Simulation summary

## Si: the Si(001) surface with 1 As, 1 Si and 2 H added, structure ac1ea8
PBEsol results
energy from the start: -0.07 eV

## Al$_{3}$BO$_{6}$ (space group P2$_{1}$)
DFT-LDA results
calculated band gap: 5.93 eV

## PdZr$_{2}$H$_{2}$ (space group I4/mmm)
DFT (PBE) results
volume: 13.0 Å³/atom

## CuLiO$_{2}$ (space group C2/m)
r2SCAN+rVV10 results
calculated least direct gap: 1.12 eV

## nickel disulphide (space group P-3m1)
r2SCAN meta-GGA results
volume: 18.1 Å³/atom
observed: NiS2 (Pa-3): volume = 15.33 Å³/atom (diffraction)

## GdRb$_{5}$O$_{4}$ (space group I-4m2)
r2SCAN meta-GGA results
volume: 27.5 Å³/atom

## Cs2BaAu3Sn2 (space group R-3m), (0001) surface, another cut
DFT (PBE) results
surface energy: 0.40 J/m2

## ZrKTe$_{2}$(10-14) surface (space group R-3m)
r2SCAN+rVV10 results
surface energy: 0.41 J/m2